First-principles data

At the r2SCAN+D3(BJ) level, SiHF3 [Cmc21, no. 36] (at 4.5 GPa) (remark: without LO-TO splitting) shows a highest optical phonon frequency at Γ of 2451 cm-1. According to BLYP, Mg2Na2PSb [P4mm, no. 99] has a formation enthalpy of -0.66 eV per atom. According to PET-OMat-S (machine-learned potential), CoAl7 [Fm-3m] has a lowest zone-centre optic mode frequency (negative when imaginary) of 64.79 cm-1. According to PET-OMat-S (machine-learned potential), IrCoYGe2 [I-4m2, no. 119] has a formation enthalpy of -0.68 eV per atom. According to PET-OMat-S (machine-learned potential), AuAg5Mg3Ca3 [Cm, no. 8] has a K_0 of 34 GPa. According to DFT (LDA), GaAl3As3Sb [Cm] has a calculated lowest direct band-gap energy E_dir of 0.921 eV. At the DFT-r2SCAN level, Y2La3Si2O12 [C2/m, no. 12] (remark: doubtful: the cell and its end members may not have kept one structure) shows a ΔH_mix relative to Y5Si2O12 (C2/m) and La5Si2O12 (C2/m) of 0.501 meV/atom. At the TASK level, AgYSe2 [P-421m, no. 113] shows a harmonic average of the effective mass of holes over crystal directions of 0.593 m₀. At the BEEF-vdW level, Ga2MgSe2Te2 [C2, no. 5] (remark: without LO-TO splitting) shows a highest optical phonon frequency at Γ of 251 cm-1. According to rSCAN, PdAgMn4Nb6 [I4/mmm, no. 139] (remark: doubtful: it includes the strain energy of another functional's geometry) has a ΔH_mix relative to Nb3Mn2Pd (P4/mmm) and Nb3Mn2Ag (P4/mmm) of 3.304 meV/atom. At the vdW-DF-C09 level, CaPtZnAl2 [I4mm] shows an atomic volume of 18.9 Å³/atom. According to DFT (LDA), SnFBr [C2/m, no. 12] (at 8 GPa) has a lowest zone-centre optic mode frequency (negative when imaginary) of 53.51 cm-1. At the DFT-HSE06 level, AgAuSc2 [P4/mmm, no. 123] shows a calculated band gap E_g of 0.00 eV. According to v2-sregTM, In4PtNiCa2 [Amm2, no. 38] has a calculated band gap E_g of 0.00 eV. According to DFT-HSE06, GaP [P42/mnm, no. 136] has a maximum zone-centre vibrational frequency of the computational cell of 401.6 cm-1. At the DFT-PBEsol level, Al2ScYN4 [P2/m, no. 10] shows a K_0 of 214 GPa. According to DFT-PBEsol, Co5Nb [Cmmm, no. 65] (lattice parameters set to NbIr5 values) has a density of electronic states g(E) within roughly 0.2 eV on either side of the Fermi level of 1.133 states/eV per atom, a spin polarisation in the vicinity of the Fermi level of -63.89 % and a maximum local spin moment of 1.690 Bohr magnetons. According to DD-r2SCANH, IrRbS2 [P-3m1, no. 164] has a calculated lowest direct band-gap energy E_dir of 2.547 eV. According to DFT-r2SCAN, PtLi2Na2O4 [C2/m, no. 12] has a static k value of 7.6. At the DFT (LDA) level, Pb3FeNb2O9 [P-3m1] (remark: doubtful: it includes the strain energy of another functional's geometry) shows a formation enthalpy of -2.11 eV per atom. At the DFT-r2SCAN level, MgPtCu4 [F-43m] shows an a of 6.795 Å, a mass density of 10.03 g/cc and an average nearest-neighbor distance ⟨d_NN⟩ of 2.539 Å. According to DFT (LDA), B2 LiPd has an atomic volume of 12.2 Å³/atom. When it is measured, the volume is 13.31 Å³/atom (diffraction). According to MACE-MPA-0 (machine-learned potential), Ti4ZrN4 [I4/m] (-4.5% biaxial strain in the (001) plane) has an atomic volume of 10.5 Å³/atom. According to DFT-HSE06, AlRuO4 [P21/c, no. 14] (remark: doubtful) has a formation enthalpy of -1.75 eV per atom.